formula  space group  case  theory  remark  result  observed
Ta<sub>2</sub>Mg<sub>4</sub>O<sub>9</sub>  #143  -  DFT (PBEsol)  -  electronic density of states near the Fermi level (within about 0.4 eV) 0.385 states/eV per atom; total energy with respect to the P-3c1 configuration with 50% unlike-atom pairs 293.0 meV atom⁻¹  -
Co<sub>2</sub>Se<sub>3</sub>  #11  -  DFT (PBEsol)  -  volume 16.2 Å^3/atom  -
BiCoRbCl<sub>6</sub>  #149  ferromagnetic configuration  SCAN  -  highest spin magnetic moment among all atomic sites 2.551 μ_B  -
Co<sub>4</sub>Hf<sub>8</sub>As<sub>3</sub>P  #8  -  r2SCAN meta-GGA  -  electronic density of states near the Fermi level (within about 0.4 eV) 0.624 states/eV per atom  -
Au<sub>3</sub>BaSi  #129  -  DFT (PBEsol)  -  electronic density of states near the Fermi level (within about 0.2 eV) 0.502 states/eV per atom; shear modulus (VRH average) 23.63 GPa; Hill-averaged Young's modulus 64.90 GPa; elastic tensor component C<sub>11</sub> 94.02 GPa; elastic tensor component C<sub>12</sub> 71.13 GPa; elastic tensor component C<sub>13</sub> 84.70 GPa  -
MgZnO2  P3m1  -  DFT (PBEsol)  -  calculated lowest direct band-gap energy E<sub>dir</sub> 1.692 eV  MgZnO2 (alloy, P63mc): band gap = 4.5 eV (film)
Ti3TaAl2N2  P-3m1  -0.5% uniaxial strain along [11-20]  r2SCAN meta-GGA  -  cell length a 2.970 Å; unit-cell edge length c 27.76 Å; density ρ 6.388 g/cm^3; nearest-neighbor distance averaged over all atoms 2.284 Å; shortest Al–neighbor distance in the first coordination shell 2.815 Å; longest Al–neighbour distance in the first coordination sphere 2.970 Å  -
Sn<sub>2</sub>BiNaO<sub>6</sub>  #35  -  DFT (PBEsol)  doubtful  orientationally averaged effective hole mass (harmonic average) 1.749 m_e  -